Calculated properties

Calculations on UV2O6 (C2/m) with DFT (r2SCAN) yield a ΔH$_f$ of -3.1 eV per atom.

Calculations on W$_2$Co$_3$Cu (R$\bar{3}$m) with AM05 yield a net magnetic moment μ of 0.4 μB/atom.

With DFT (PBEsol), we obtain for HfAuMn (I4mm) (fixed HfPdMn cell) an avg. NN distance r$_{NN}$ of 2.723 angstrom and an average of the 14 shortest interatomic distances from the Au site of 2.943 angstrom.

Calculations on TiCoSi (Pnma) with PBEsol+DMFT yield a largest paramagnetic-state d-shell local moment at long times of 0.149 Bohr magnetons, a largest instantaneous d-shell magnetic moment of 1.615 Bohr magnetons and a m*/m$_{band}$ of 1.255.

Calculations on RbPbBi (P6$_3$mc) (+3% (11$\bar{2}$0) biaxial strain) with DFT (r2SCAN) yield a mean atomic volume of 45 Å³ per atom.

With DFT (PBEsol), we obtain for Hg$_3$Zn$_4$Te$_7$ (R3m) (R3m-ordered, unlike-pair fraction 43%) a ΔH$_f$ of -0.3 eV per atom.

Calculations on Cd$_2$PbS$_3$ (P$\bar{3}$m1) with hybrid DFT (HSE06) yield a calculated band gap E$_g$ of 1.3 eV.

Calculations on La$_2$Mo$_4$O$_{15}$ (P2$_1$/c) (+0.5% (001) biaxial strain) with MACE-MPA-0 (machine-learned potential) yield a total energy per atom referenced to zero strain of 0.162 meV atom⁻¹ and a mean biaxial stress (tension positive) of 0.347 GPa.

Calculations on FeB-type zirconium monogermanide (-2.25% (001) biaxial strain, out-of-plane dimension fixed) with DFT (r2SCAN) yield an avg. NN distance r$_{NN}$ of 2.655 angstrom, a smallest first-neighbour distance of germanium of 2.592 angstrom and a distance from germanium to the furthest atom in its first coordination sphere of 3.002 angstrom.

With hybrid DFT (HSE06), we obtain for CsRbLi$_2$Br$_4$ (Imm2) (sheared by +2.4% between the [100] and [010] axes) a calculated E$_g$^dir of 5.315 eV.

Calculations on HfNi2Zn (P4/mmm) with HSEsol yield a frequency of the lowest Γ-point optical mode (negative values denote imaginary frequencies) of 106.2 1/cm.

With hybrid DFT (HSE06), we obtain for Ti$_2$PtNiCu$_2$Al$_2$ (P$\bar{4}$m2) a DOS within ~0.2 eV of E$_F$ of 0.300 states/eV per atom, a Hill shear modulus of 63.00 GPa, a Hill Young's modulus E$_H$ of 168.1 GPa, an elastic stiffness c11 of 280.3 GPa, an elastic stiffness c12 of 70.12 GPa and an elastic stiffness c13 of 152.2 GPa.

Calculations on trigonal La2AsBr2 (P-3m1, no. 164) with r²SCAN+D3(BJ) yield a ρ$_{calc}$ of 5.261 g/cm^3, an avg. NN distance r$_{NN}$ of 3.039 angstrom, a lattice parameter a of 4.315 angstrom, a unit-cell parameter c of 10.03 angstrom and an average of the 6 shortest interatomic distances from the As site of 3.007 angstrom.

With DFT (r2SCAN), we obtain for magnesium aluminate (R3m) (-2.4% uniaxial strain parallel to [11$\bar{2}$0]) a mean atomic volume of 9 Å³ per atom. In experiments on unstrained MgAl2O4 (Fd-3m), the volume is 9.45 Å³/atom (diffraction).

Calculations on InAlWSe6 (P-31c) with PET-MAD-S 1.6 (machine-learned potential) yield a frequency of the lowest Γ-point optical mode (negative values denote imaginary frequencies) of -33.83 1/cm.

Calculations on CsRb3Cd4O2S4 (P1) with DFT (PBEsol) yield an electron effective mass m* of 0.24 mₑ.